Simulation summary

| crystal | symmetry | system | method | result | measured |
|---|---|---|---|---|---|
| Hf3Ta2Al3 | P63/mcm | - | PBEsol | cell volume per atom 18.4 A^3/atom | - |
| orthorhombic tin copper oxide Sn2CuO3 | Cmm2 | - | optB86b-vdW | computed band-gap energy 0.00 eV | - |
| NiCu2Zn | P4/mmm | +0.8% uniaxial strain along [110] | LDA | cell volume per atom 11.1 A^3/atom | unstrained NiCu2Zn (P4/mmm): volume 12.01 Å³/atom (diffraction) |
| trigonal ordered Mg0.5Zn0.5O | P3m1 | P3m1 ordering, 33% unlike pairs | MACE-MPA-0 (machine-learned potential) | cell volume per atom 12.3 A^3/atom | - |